First-principles data

Calculations on MoWO5 in Amm2, No. 38 with PET-OMAD-S (machine-learned potential) yield a modulus of rigidity (Hill average) of 75.99 GPa, a Hill Young's modulus E_H of 205.2 GPa, an ω_max(Γ) of the simulation cell of 777.2 1/cm, a Poisson's ratio ν_H in the Hill approximation of 0.350, a longitudinal wave velocity of the polycrystalline aggregate of 7.115 km s⁻¹ and a v_t (polycrystal) of 3.417 km s⁻¹. With PET-OMat-S (machine-learned potential), we obtain for Li6CoSb2 in P-62m, No. 189 a modulus of rigidity (Hill average) of 14.26 GPa, a Hill Young's modulus E_H of 37.31 GPa, a stiffness matrix element C11 of 61.96 GPa, a stiffness matrix element C12 of 20.76 GPa, a stiffness matrix element C13 of 11.79 GPa and a stiffness matrix element C33 of 78.64 GPa. With SevenNet-l3i5 (machine-learned potential), we obtain for MnFe2Pd4Pt5 in Pmm2, No. 25 a modulus of rigidity (Hill average) of 80.29 GPa, a Hill Young's modulus E_H of 213.9 GPa, a Poisson's ratio ν_H in the Hill approximation of 0.332, a longitudinal wave velocity of the polycrystalline aggregate of 4.679 km s⁻¹, a v_t (polycrystal) of 2.347 km s⁻¹ and an elastic Debye temperature θ_D of 318.6 K. With PET-OMat-S (machine-learned potential), we obtain for Pt2PdCoSi4 in Pm, No. 6 a modulus of rigidity (Hill average) of 72.54 GPa and a Hill Young's modulus E_H of 190.6 GPa. With SevenNet-0 (machine-learned potential), we obtain for NaCo5O3F5 in Cm, No. 8 (remark: not the ground state) a modulus of rigidity (Hill average) of 20.90 GPa and a Hill Young's modulus E_H of 57.52 GPa. Calculations on CaAgAs in P63/mmc, No. 194 (on the lattice of SrAgAs) with MACE-MPA-0 (machine-learned potential) yield a modulus of rigidity (Hill average) of 16.21 GPa, a Hill Young's modulus E_H of 41.46 GPa, a stiffness matrix element C11 of 76.28 GPa, a stiffness matrix element C12 of 42.06 GPa, a stiffness matrix element C13 of 11.66 GPa and a stiffness matrix element C33 of 34.68 GPa. Calculations on CdZnTe2 in P3m1 with PBEsol yield a modulus of rigidity (Hill average) of 17.87 GPa, a Hill Young's modulus E_H of 47.38 GPa, a stiffness matrix element C11 of 68.66 GPa, a stiffness matrix element C12 of 34.42 GPa and a stiffness matrix element C13 of 28.54 GPa. Calculations on ZrWO5 in Pm, No. 6 with PET-OMat-S (machine-learned potential) yield a modulus of rigidity (Hill average) of 57.01 GPa, a Hill Young's modulus E_H of 144.1 GPa, a Poisson's ratio ν_H in the Hill approximation of 0.264, a longitudinal wave velocity of the polycrystalline aggregate of 5.507 km s⁻¹, a v_t (polycrystal) of 3.121 km s⁻¹ and an elastic Debye temperature θ_D of 424.8 K. Calculations on Cd3BiAs in Cmme with PET-MAD-S 1.6 (machine-learned potential) (remark: doubtful: it relaxed to a cell whose proportions differ from the given one's by over 8%) yield a modulus of rigidity (Hill average) of 10.03 GPa and a Hill Young's modulus E_H of 27.67 GPa. With PET-OMat-S (machine-learned potential), we obtain for GaIn2BBi4 in P3m1 a modulus of rigidity (Hill average) of 13.64 GPa, a Hill Young's modulus E_H of 36.27 GPa, a stiffness matrix element C11 of 48.88 GPa, a stiffness matrix element C12 of 26.89 GPa, a stiffness matrix element C13 of 25.10 GPa and a stiffness matrix element C33 of 71.89 GPa. Calculations on Li2VSe2 in P-4m2 with SevenNet-l3i5 (machine-learned potential) yield a modulus of rigidity (Hill average) of 12.79 GPa, a Hill Young's modulus E_H of 33.68 GPa, a stiffness matrix element C11 of 43.79 GPa, a stiffness matrix element C12 of 25.55 GPa, a stiffness matrix element C13 of 22.51 GPa and a stiffness matrix element C33 of 47.03 GPa. With PBEsol, we obtain for wurtzite AlSb in P63mc (on the lattice of GaSb) a modulus of rigidity (Hill average) of 27.91 GPa, a Hill Young's modulus E_H of 72.62 GPa, a stiffness matrix element C11 of 102.2 GPa, a stiffness matrix element C12 of 44.42 GPa and a stiffness matrix element C13 of 33.74 GPa. In the lab, unstrained AlSb (F-43m) shows a shear modulus of 31.9 GPa. In the lab, unstrained AlSb (zincblende, F-43m) shows a Young's modulus of 79.4 GPa (isotropic polycrystal average).